Calculated properties

* Fe3Pd (P4/mmm): r²SCAN volume per atom 12.8 Å^3/atom [experimental value: Fe3Pd (Pm-3m): volume 13.91 Å³/atom (diffraction)]
* Sb2Se3 (Pnma): HSE06+D3 volume per atom 25.6 Å^3/atom [experimental value: volume 26.92 Å³/atom (diffraction)]
* FeCo2 (P4/mmm): r²SCAN volume per atom 11.3 Å^3/atom
* polonium dioxide (Fm-3m): r²SCAN volume per atom 13.5 Å^3/atom [experimental value: volume 14.93 Å³/atom (diffraction)]
* Ca24Mg7PtO32 (C2/m): PBE0 volume per atom 12.8 Å^3/atom
* ZnBeS2 (R3m): r2SCANh volume per atom 17.0 Å^3/atom
* YAuO2 (P6_3/mmc): r²SCAN volume per atom 16.5 Å^3/atom
* K2Si2H7 (R3): r²SCAN volume per atom 16.4 Å^3/atom